Calculated properties

Task: estimate the PBE+U result for orthorhombic Fe4 Ga2 Gd1 in Pnnm, no. 58.
Answer: mean atomic volume 15.2 Å3/atom

Q: What does SevenNet-l3i5 (machine-learned potential) give for orthorhombic Ni1 Si1 W1 in Amm2, no. 38?
A: The mean atomic volume is 12.5 Å3/atom.

Task: estimate the PBE result for tetragonal Au1 Cu1 Sb1 in P4/nmm, no. 129 (on the lattice of AuCuAs).
Answer: mean density of states in a window of roughly ±0.2 eV centred on EF 0.285 states/eV per atom

Task: estimate the LDA result for rhombohedral Al1 Ga2 In1 Se6 in R3, no. 146 (-1% uniaxial strain along [0001]).
Answer: elastic strain energy 0.702 meV/atom and applied uniaxial stress (σ > 0 for tension) -0.985 GPa

Task: estimate the optB88-vdW result for MgFBr in P63/mmc (+2.4% uniaxial strain along [1-100], other dimensions held).
Answer: hole effective mass (harmonic mean over directions) 1.754 m0, elastic strain energy -0.788 meV/atom and applied uniaxial stress (σ > 0 for tension) 0.710 GPa

Q: What does PBE+D3(BJ) give for brucite MgH₂O₂ (+2.25% shear strain between [0001] and [1-100])?
A: The elastic strain energy is 0.364 meV/atom and the shear stress is 0.650 GPa.

Q: What does HSE06@PBE give for ZrSiO4 in P-421m?
A: The theoretical Eg (direct) is 4.755 eV.

Task: estimate the PBEsol+D3(BJ) result for trigonal Cd3 Se1 Te2 in P3m1, no. 156 (at 4.5 GPa).
Answer: theoretical Eg 0.39 eV

Q: What does PBEsol give for trigonal Mg8 S5 Se3 in P3m1, no. 156?
A: The mean atomic volume is 23.8 Å3/atom.

Task: estimate the PBE result for triclinic Al1 As4 In3 in P1, no. 1 (Cm order with 42% unlike pairs).
Answer: mean atomic volume 28.0 Å3/atom

Q: What does LDA give for hexagonal Nb1 S4 W1 in P6̄m2, no. 187 (-1% biaxial strain in the (0001) plane)?
A: The mean density of states in a window of roughly ±0.2 eV centred on EF is 0.407 states/eV per atom, the elastic strain energy is 3.357 meV/atom and the average in-plane stress (tensile positive) is -2.935 GPa.

Task: estimate the MACE-MPA-0 (machine-learned potential) result for trigonal Mo1 N2 Ti1 in P3̄m1, no. 164 (+3% uniaxial strain along [1-100], other dimensions held).
Answer: elastic strain energy 14.53 meV/atom and applied uniaxial stress (σ > 0 for tension) 14.90 GPa

Q: What does CHGNet 0.3.0 (machine-learned potential) give for hexagonal Mg1 O3 Zn2 in P6₃mc, no. 186 (+1% biaxial strain in the (10-10) plane)?
A: The elastic strain energy is 1.110 meV/atom and the average in-plane stress (tensile positive) is 1.427 GPa.

Q: What does LDA give for monoclinic Cl8 Ge3 in P2₁/c, no. 14 (-0.8% uniaxial strain along [010]) (remark: doubtful)?
A: The CBM effective mass is 1.59 m0.

Q: What does PET-OMAD-S (machine-learned potential) give for CoTiSn in P63/mmc (+1% biaxial strain in the (10-10) plane)?
A: The elastic strain energy is 1.609 meV/atom and the average in-plane stress (tensile positive) is 1.611 GPa.

Task: estimate the r2SCAN result for orthorhombic Au1 Na4 Ni1 O5 in Cmcm, no. 63.
Answer: maximum atom-resolved spin moment 1.880 μ_B

Task: estimate the PBEsol result for tetragonal Co4 Ni1 Si10 in I4/mmm, no. 139.
Answer: mean atomic volume 12.6 Å3/atom

Task: estimate the LAK result for rhombohedral Pb1 Sb2 Te4 in R3̄m, no. 166 (+1.5% biaxial strain in the (0001) plane).
Answer: theoretical Eg 0.45 eV

Q: What does PBE give for orthorhombic NdOCl (neodymium oxychloride) in Cmme, no. 67 (+1% uniaxial strain along [100])?
A: The maximum atom-resolved spin moment is 2.826 μ_B, the elastic strain energy is 0.602 meV/atom and the applied uniaxial stress (σ > 0 for tension) is 1.130 GPa.

Q: What does GFN1-xTB (tight binding) give for trigonal Mo1 S1 Se1 in P3̄m1, no. 164 (+3% uniaxial strain along [0001]) (remark: doubtful: it relaxed to a cell whose proportions differ from the given one's by over 8%)?
A: The elastic strain energy is 3.177 meV/atom and the applied uniaxial stress (σ > 0 for tension) is 1.604 GPa.

Q: What does PET-OMat-S (machine-learned potential) give for trigonal Al6 As3 P1 Sb2 in P3m1, no. 156?
A: The Voigt–Reuss–Hill shear modulus is 33.37 GPa, the VRH-averaged elastic modulus E is 84.50 GPa, the c11 is 107.0 GPa, the c12 is 39.52 GPa, the c13 is 30.49 GPa and the c33 is 127.4 GPa.

Q: What does PBEsol give for cubic Li2 Na1 Sb1 in Fm3̄m, no. 225?
A: The mean atomic volume is 19.6 Å3/atom.

Task: estimate the TPSS result for rhombohedral BaGeF₆ (barium hexafluorogermanate) in R3̄m, no. 166 (+2.4% biaxial strain in the (0001) plane).
Answer: mean atomic volume 14.7 Å3/atom
Experiment gives unstrained BaGeF6 (R-3m) a volume of 13.63 Å³/atom (diffraction).

Task: estimate the PBEsol result for SrSi2 in P4132 (+0.75% biaxial strain in the (001) plane).
Answer: theoretical Eg 0.00 eV
When unstrained SrSi2 (P4132) is measured, the band gap is 0.04 eV (infrared optical conductivity).

Q: What does PET-OMAD-S+D3(BJ) (machine-learned potential) give for trigonal Cd2 S1 Te1 in P3m1, no. 156 (-0.5% uniaxial strain along [11-20])?
A: The mean atomic volume is 28.2 Å3/atom.

Task: estimate the PBE0 result for tetragonal CdAs₂ (cadmium diarsenide) in I4₁22, no. 98 (+3% biaxial strain in the (001) plane).
Answer: theoretical Eg 1.59 eV
In the lab, unstrained CdAs2 (tetragonal, I4122) shows a band gap of 1.0 eV.

Task: estimate the MACE-MPA-0 (machine-learned potential) result for hexagonal Cu1 Ta1 in P6̄m2, no. 187 (remark: without LO-TO splitting).
Answer: highest phonon wavenumber at q = 0 (without LO–TO splitting) 163 1/cm

Task: estimate the MACE-MPA-0 (machine-learned potential) result for tetragonal Nb1 O8 Sn1 Zr2 in P4̄m2, no. 115.
Answer: lowest optical phonon frequency at Γ (imaginary shown as negative) -65.59 1/cm

Q: What does B3LYP give for ZnSc2O4 in Fd-3m (+2% biaxial strain in the (001) plane, other dimensions held)?
A: The theoretical Eg is 5.07 eV.

Q: What does PBEsol+D3(BJ) give for Ge3Si3N8 in C2 (-1% uniaxial strain along [100]) (remark: doubtful)?
A: The hole effective mass (harmonic mean over directions) is 1.361 m0.

Task: estimate the PBEsol+SOC result for a sheet of InAlO3 (on the lattice of GaAlO3) (remark: doubtful).
Answer: E_vac − E_CBM 7.56 eV

Task: estimate the PBE result for ScYN2 in P4/mmm.
Answer: mean atomic volume 13.2 Å3/atom